[revPBE] tetragonal ordered In₀.₅Al₀.₅Bi (P-4m2), biaxial ε∥ = +1.6%, (001) plane: E_strain = 2.655 meV/atom, mean in-plane normal stress in the tension-positive convention = 0.749 GPa
[SevenNet-l3i5 (machine-learned potential)] Al3V3N8 (Pm), +0.5% biaxial strain in the (100) plane: E_strain = 0.396 meV/atom, mean in-plane normal stress in the tension-positive convention = 0.996 GPa
[DFT (PBEsol)] tetragonal CoNbSi₂ (P4/mmm): DOS near EF (about ±0.2 eV) = 0.651 states/eV per atom, Fermi-surface average of vF = 2.661 10⁵ m/s
[DFT (PBE)] trigonal CN₂Nb₂W (P3m1), -0.8% axial strain in the [0001] direction: V/N = 10.8 Å3/atom
[DFT (PBE)] tetragonal silver tetrafluoroaurate (I4/mcm) (remark: doubtful): average nearest-neighbor distance ⟨dNN⟩ = 2.077 Å
[DFT (PBE)] PdMnSb (I-4m2) (remark: not the ground state): V/N = 20.2 Å3/atom; vs experiment: PdMnSb (F-43m): volume 20.16 Å³/atom (diffraction)
[DFT (LDA)] Sn3GeSi2N8 (Pm), at 6 GPa: V/N = 12.5 Å3/atom
[DFT (PBE)] trigonal BiNbTe₂ (P-3m1): ΔEf = -0.14 eV atom⁻¹
[PBE+D3(BJ)] cubic Al₄AsN₃ (P-43m) (remark: doubtful: it includes the strain energy of another functional's geometry): ΔEf = -0.87 eV atom⁻¹
[DFT (r2SCAN)] hexagonal AgSn₂ (P6/mmm), under 6 GPa: DOS near EF (about ±0.2 eV) = 0.337 states/eV per atom
[DFT (LDA)] CdZnSe2 (R3m), +3% biaxial strain in the (0001) plane: calculated minimum direct band gap = 0.518 eV; vs experiment: unstrained CdZnSe2 (alloy, F-43m): band gap 2.1 eV (experimental value quoted from Adachi's 2009 compilation)
[rSCAN] alpha-pentatantalum trisilicide (I4/mcm), biaxial ε∥ = +2.4%, (001) plane: V/N = 16.3 Å3/atom; vs experiment: unstrained Ta5Si3 (I4/mcm): volume 15.76 Å³/atom (diffraction)
[PET-OMAD-S (machine-learned potential)] cubic titanium arsenide (Fm-3m): vL (polycrystal) = 5.846 km s⁻¹, speed of sound (shear waves, polycrystal) = 3.268 km s⁻¹, Debye temperature derived from elastic moduli = 422.9 K
[MACE-MPA-0 (machine-learned potential)] hexagonal Ge₆Mn₃Nb₃Y (P6mm), biaxial ε∥ = -0.8%, (0001) plane: V/N = 17.1 Å3/atom
[DFT (r2SCAN)] tetragonal CoCu₂Ti (P4mm), biaxial ε∥ = +0.5%, (001) plane (remark: doubtful: it includes the strain energy of another functional's geometry): E_strain = -0.719 meV/atom
[DFT (r2SCAN)] rhombohedral ordered Sc₀.₅Al₀.₅N (R-3m): calculated band gap = 1.18 eV
[DFT (PBEsol)] MgZnSc4O8 (F-43m), on the lattice of MgZnIn4O8: average nearest-neighbor distance ⟨dNN⟩ = 2.109 Å, average Sc-site bond length (6 nearest neighbors) = 2.147 Å
[PBE+D3(BJ)] trigonal Se₂Te₂VW (P3m1), in the unit cell of NbWSe₂Te₂: magnetic moment per atom = 0.14 μB per atom
[DFT (PBEsol)] orthorhombic CdNa₂Se₂ (Ibam) (remark: doubtful): static relative permittivity = 19.3
[MEAM (force field)] MnCo3 (Pm-3m): shear modulus (VRH average) = 73.25 GPa, VRH-averaged elastic modulus E = 194.7 GPa, elastic stiffness coefficient c11 = 260.2 GPa, elastic stiffness coefficient c12 = 154.9 GPa, elastic stiffness coefficient c44 = 91.41 GPa, Poisson's ratio νH in the Hill approximation = 0.329
[DFT (PBE)] trigonal Hf₃S₄Se₄V (P-3m1): magnetic moment per atom = 0.09 μB per atom
[DFT (PBEsol)] Cs2SnBr3I3 (Fmm2): ΔEf = -1.27 eV atom⁻¹
[DFT (PBEsol)] HfCoVSi2 (I-4m2): magnetic moment per atom = 0.35 μB per atom
[PBE+D3(BJ)] monoclinic Al₅AsIn₂P₂Sb₄ (Cm), +1% axial strain in the [100] direction: calculated minimum direct band gap = 0.650 eV